{"formula": "VCo intermetallic", "sg": "Pm-3m, No. 221", "xc": "SCAN", "total magnetic moment per atom [Bohr magnetons per atom]": 1.0}
{"formula": "gadolinium molybdenum nitride (GdMoN3)", "sg": "Cmcm, No. 63", "xc": "HSE06 hybrid DFT", "total magnetic moment per atom [Bohr magnetons per atom]": 1.4}
{"formula": "VPtS3Te", "sg": "P3m1", "xc": "DFT-LDA", "total magnetic moment per atom [Bohr magnetons per atom]": 0.2}
{"formula": "Co2FeSn", "sg": "P4/mmm", "xc": "BLYP", "total magnetic moment per atom [Bohr magnetons per atom]": 1.4, "expt.": "Co2FeSn (Fm-3m): saturation moment per atom 1.295 μB (film, 5 K, magnetometry)"}
{"formula": "Sc5Co4Pt intermetallic", "sg": "P4/mmm, No. 123", "xc": "r2SCAN meta-GGA", "total magnetic moment per atom [Bohr magnetons per atom]": 0.1}
{"formula": "gadolinium gallium oxide (GdGa3O6)", "sg": "C2/m, No. 12", "xc": "r2SCAN meta-GGA", "total magnetic moment per atom [Bohr magnetons per atom]": 0.7}
{"formula": "iron cobalt germanide (Fe2Co3Ge)", "sg": "P-3m1, No. 164", "case": "uniaxially strained by -3% along [0001]", "xc": "PBEsol+SOC", "total magnetic moment per atom [Bohr magnetons per atom]": 1.7}
{"formula": "barium manganese tin germanide (Ba4Mn4Sn3Ge)", "sg": "I4mm, No. 107", "xc": "r2SCAN meta-GGA", "remark": "not the ground state", "total magnetic moment per atom [Bohr magnetons per atom]": 1.6}